Computed values

PBEsol predicts that HfTiSi (F-43m) (remark: without LO-TO splitting) has a top optical phonon of 252 cm⁻¹.

PET-OMAD-S (machine-learned potential) predicts that B1 rubidium fluoride (remark: without LO-TO splitting) has a top optical phonon of 146 cm⁻¹. Measurements on it find a highest zone-centre phonon of 156 cm⁻¹ (far-infrared reflection).

PBEsol predicts that tetragonal AlNiRuTi (#99) (remark: without LO-TO splitting) has a top optical phonon of 411 cm⁻¹.

PBEsol predicts that β-carborundum (+1.2% uniaxial strain along [110]) (remark: without LO-TO splitting) has a top optical phonon of 788 cm⁻¹. As measured, unstrained SiC (3C (zinc blende), F-43m) has a highest zone-centre phonon of 797.5 cm⁻¹ (292 K, FTIR reflectance).